Calculated properties

HSE06+D3(BJ) predicts that Sb₂PS₂ (#12) has an average volume per atom of 21.6 A^3/atom.
HSE06 predicts that MoTi₂Hf (#71) (fixed HfTi₂Cr cell) (remark: without LO-TO splitting) has a highest-frequency Γ mode without LO–TO splitting of 281 cm⁻¹.
PBEsol gives LaO (Fm-3m) a length of lattice vector a of 5.091 Å, a theoretical density of 7.796 g/cm3, an average nearest-neighbor distance of 2.546 Å and an average bond length from O to its 6 closest atoms of 2.546 Å. In experiments on it, a = 5.145 Å (polycrystal, 295 K, synchrotron powder XRD).
PBEsol gives ScB2C2 (I4/mcm) a ρ(300 K) of 19.0 uOhm cm.
PET-MAD-S 1.6 (machine-learned potential) predicts that HgCu₂GeTeS₂Se (#8) has a S-wave velocity of the polycrystalline material of 1.939 km/s and an elastic-constant Debye temperature T_D of 228.1 K.
PBEsol predicts that ThSrI₆ (#148) (remark: doubtful) has an electron band mass of 4.02 mₑ.
r²SCAN gives PdRu₅Si₄ (#123) (fixed Ru₅GeSi₄ cell) an average nearest-neighbor distance of 2.489 Å and a Pd-site bond length averaged over the 8 nearest neighbours of 2.720 Å.
r2SCAN+SOC gives Sn5GeSi3C3 (Cm) an electronic DOS in a window of about ±0.4 eV centered on the Fermi energy of 0.088 states/eV per atom.
PET-OMat-S (machine-learned potential) gives HfZn2Si (P4/mmm) an elastic stiffness coefficient c44 of 55.22 GPa, a ν_H of 0.278, a longitudinal acoustic velocity (polycrystalline average) of 4.381 km/s, a S-wave velocity of the polycrystalline material of 2.429 km/s and an elastic-constant Debye temperature T_D of 320.5 K.
r²SCAN predicts that CaMo2O4 (I41/amd) has a calculated band gap of 1.02 eV.
HISS gives Sn₂PtCdO₆ (#65) (at 1.5 GPa) (remark: doubtful) a calculated smallest direct gap of 2.637 eV.
BEEF-vdW predicts that Mg2InHf3Ir6 (Immm) has an electronic DOS in a window of about ±0.4 eV centered on the Fermi energy of 0.286 states/eV per atom.
Stillinger-Weber (force field) predicts that ordered HgS₀.₅Se₀.₂₅Te₀.₂₅ (#160) has an elastic stiffness coefficient c44 of 17.45 GPa, a ν_H of 0.352, a longitudinal acoustic velocity (polycrystalline average) of 3.125 km/s, a S-wave velocity of the polycrystalline material of 1.493 km/s and an elastic-constant Debye temperature T_D of 165.2 K.
PET-MAD-S 1.6+D3(BJ) (machine-learned potential) predicts that LuAt₃ (#63) has an average volume per atom of 40.1 A^3/atom.
MACE-MPA-0 (machine-learned potential) predicts that Hf2Zr2O (P4/mmm) has a min. optical phonon freq. at Γ (imag. as negative) of 65.37 cm⁻¹.
HSE12 gives cubic cesium hexaiodozirconate a calculated band gap of 3.09 eV.
r2SCAN+D4 predicts that Ag₂CuC₃N₃S₃ (#8) (remark: doubtful: it includes the strain energy of another functional's geometry) has a ΔE_f of 0.17 eV/atom.
LDA predicts that H2SO4 (C2/c) has a min. optical phonon freq. at Γ (imag. as negative) of 61.99 cm⁻¹.
PBEsol predicts that In₆N₂P₃As (#156) has a G_H of 29.97 GPa, a Hill-averaged Young's modulus of 79.27 GPa, an elastic stiffness coefficient c11 of 114.5 GPa, an elastic stiffness coefficient c12 of 51.95 GPa, an elastic stiffness coefficient c13 of 48.28 GPa and an elastic stiffness coefficient c33 of 145.6 GPa.
PBEsol gives BaSiF6 (R-3m) (+2% uniaxial strain along [0001]) a strain energy E_s of 1.706 meV per atom and a longitudinal stress in uniaxial tension (+) or compression (−) of 2.018 GPa.
r2SCAN+D4 gives ordered CsCuClI₀.₅Br₀.₅ (#38) a ΔE_f of -1.35 eV/atom.
HSE06 predicts that HfGaSb (P4/nmm) has a calculated band gap of 0.00 eV.
evGW0@r2SCAN gives silver gallium diselenide (#115) (uniaxial [110] strain of +2.4%, laterally clamped) a calculated band gap of 0.77 eV. As measured, unstrained AgGaSe2 (I-42d) has a band gap of 1.83 eV.
r2SCAN-L predicts that Ba2LaTaO6 (R-3) (+1.6% uniaxial strain along [1-100]) has an average volume per atom of 16.2 A^3/atom.
PBEsol predicts that LaCuAl3 (Fmm2) has an average volume per atom of 19.2 A^3/atom.
PBEsol predicts that CdZnZrSc (#139) (remark: without LO-TO splitting) has a highest-frequency Γ mode without LO–TO splitting of 250 cm⁻¹.
SOGGA predicts that SnPd (#194) has a calculated band gap of 0.00 eV. Measurements on SnPd (B31, Pnma) find a band gap of 0 eV (a metal, no gap).
rVV10 gives nickel gallium oxide (#164) (remark: without LO-TO splitting) a highest-frequency Γ mode without LO–TO splitting of 671 cm⁻¹.
PET-OMAD-S (machine-learned potential) gives Nb₂TiN₃ (#8) (remark: without LO-TO splitting) a highest-frequency Γ mode without LO–TO splitting of 601 cm⁻¹.
HSE06 predicts that Al₄MoTi (#38) has a ΔE_f of -0.33 eV/atom.
SCAN0 gives magnesium germanium diphosphide (#122) a calculated smallest direct gap of 2.901 eV. As measured, MgGeP2 (sphalerite, F-43m) has a band gap of 2.0 eV.
optB88-vdW predicts that ordered In₀.₂₅Al₀.₇₅P₀.₅Sb₀.₅ (#160) (under biaxial strain of +1.5% in the (0001) plane) has an average volume per atom of 27.7 A^3/atom.